Computed values

At the PET-OMat-S (machine-learned potential) level, B2 AlRh (Pm-3m) shows a ΔEf of -1.1 eV per atom. In experiments on it, the formation enthalpy is -212.7 kJ/mol (powder, direct synthesis calorimetry).

According to rVV10, hexagonal B2 N1 P1 (P-6m2) has a ΔEf of 0.1 eV per atom.

According to PBE+U, triclinic Ag1 Au1 F6 Mn2 (P-1) has a ΔEf of -2.1 eV per atom.

At the GGA-PBE level, monoclinic Hf7 N8 Nb1 (C2/m) (remark: doubtful: it includes the strain energy of another functional's geometry) shows a ΔEf of -1.6 eV per atom.

According to PBEsol+D3(BJ), tetragonal Au5 H1 I4 (I4/mmm) (remark: doubtful: it includes the strain energy of another functional's geometry) has a ΔEf of 0.0 eV per atom.

According to GGA-PBEsol, trigonal C1 Si1 Sn1 (P3m1) has a ΔEf of 1.0 eV per atom.

At the revTPSS level, trigonal C6 Si1 Sn5 (P31m) (remark: doubtful: it includes the strain energy of another functional's geometry) shows a ΔEf of 0.5 eV per atom.

At the rVV10 level, Cr3Si-type Ti3Hg shows a ΔEf of 0.0 eV per atom.

According to DFT-LDA, monoclinic Ge1 O4 Si1 (C2/m) (remark: doubtful: it includes the strain energy of another functional's geometry) has a ΔEf of -2.5 eV per atom.

At the r²SCAN level, orthorhombic Cd1 Mg6 Se8 Zn1 (Cmmm) (remark: doubtful: it includes the strain energy of another functional's geometry) shows a ΔEf of -1.2 eV per atom.

At the MACE-MPA-0 (machine-learned potential) level, tetragonal niobium tetraiodide (P4/mcc) (remark: doubtful: it relaxed to a cell whose proportions differ from the given one's by over 8%) shows a ΔEf of -0.5 eV per atom. In the lab, NbI4 (Cmc21) shows a formation enthalpy of -260 kJ/mol.

According to GGA-PBEsol, NiAs-type molybdenum mononitride (P63/mmc) has a ΔEf of -0.6 eV per atom. Measurements on MoN (phase not stated) find a formation enthalpy of -17 kcal/mol.